Formula  Symmetry  Case  Theory  Remark  Result  experimental value
In4Al2As3Sb3  #156  -  DFT-r2SCAN  -  mass density 5.124 g cm⁻³; average nearest-neighbor distance ⟨d_NN⟩ 2.641 Å; a 4.374 Å; cell parameter along the c axis 21.58 Å; Al-site bond length averaged over the 4 nearest neighbours 2.602 Å  -
paramontroseite VO2  -  -1.2% equibiaxial strain in (010)  PBEsol+U  -  magnetic moment per atom 0.33 Bohr magnetons per atom  -
TiTa2Ru  #71  -  AM05  -  calculated E_gap 0.00 eV  -
CrCoPd2  #123  -  HISS  doubtful: it relaxed to a cell whose proportions differ from the given one's by over 8%  lowest Γ-point phonon frequency excluding acoustic modes (imaginary reported as negative) 104.8 cm⁻¹  -
CaLa2CSn  #123  -  PET-OMAD-S (machine-learned potential)  -  average volume per atom 26.4 Å³ per atom  -
LiRhF4  #65  under uniaxial strain of +2.4% in the [010] direction  PET-MAD-S 1.6 (machine-learned potential)  without LO-TO splitting  highest phonon wavenumber at q = 0 (without LO–TO splitting) 562 cm⁻¹  -
Ag2HgSe4  #88  -  DFT-HSE06  -  formation enthalpy -0.04 eV/atom  -
Ga3Al4N7  #160  -  PET-MAD-S 1.6+D3(BJ) (machine-learned potential)  -  elastic tensor component C44 106.5 GPa; Poisson's ratio from the Hill-averaged bulk and shear moduli 0.241; hardness (Vickers, empirical estimate) 18.59 GPa; isotropic aggregate V_P 8.877 km/s; polycrystalline shear wave velocity 5.183 km/s; θ_D^el 775.6 K  -
Al4NP2As  #115  -  PET-OMat-S (machine-learned potential)  -  K_0 91 GPa  -
Zr2Ti2CoIrSi4  #21  -  DFT-r2SCAN  -  average volume per atom 15.7 Å³ per atom  -
Ra2MgSeO6  #225  -  DFT-HSE06  -  lowest Γ-point phonon frequency excluding acoustic modes (imaginary reported as negative) 110.1 cm⁻¹  -
Y2Cu2GeSn  P3m1  -  PET-OMAD-S (machine-learned potential)  -  average volume per atom 19.5 Å³ per atom  -
Ti  #191  +1.5% strain along the [0001] axis, no transverse cell relaxation  DFT-r2SCAN  -  lowest Γ-point phonon frequency excluding acoustic modes (imaginary reported as negative) 146.1 cm⁻¹  -
YPd2Ge2  #139  -  WC  -  N(E) within ~0.2 eV of E_F 0.527 states/eV per atom  -
Fe2Bi2O7  #12  -  DFT-HSE06  -  calculated E_gap 0.00 eV  -
YHfB4  #191  m/n superlattice, m = 2, n = 2  WC  -  calculated E_gap 0.00 eV  -
CdZn3Se2Te2  #6  -1.2% equibiaxial strain in (010)  DFT-HSE06  -  lowest Γ-point phonon frequency excluding acoustic modes (imaginary reported as negative) 40.85 cm⁻¹  -
CaH2  Fm-3m  -  MS2  -  average volume per atom 13.3 Å³ per atom  CaH2 (Pnma): volume = 11.98 Å³/atom (diffraction)
Sr2ScO3Cl  P4/nmm  -1.5% uniaxial strain along [110]  DFT (LDA)  -  calculated E_gap 3.74 eV  -
PtN2  Pa-3  -  HLE17  -  calculated min. direct gap 1.391 eV  -
Al2PSb  #156  +1% equibiaxial strain in (0001)  PET-OMAD-S (machine-learned potential)  -  average volume per atom 24.8 Å³ per atom  -
Sr2PdGa3  #187  -  MS-PBEl  -  N(E) within ~0.2 eV of E_F 0.618 states/eV per atom  -
Ta4AlW5  #123  +1% equibiaxial strain in (001)  DFT-PBEsol  -  calculated E_gap 0.00 eV  -
BaPb2SrO4  #123  -  DFT-HSE06  -  average volume per atom 18.4 Å³ per atom  -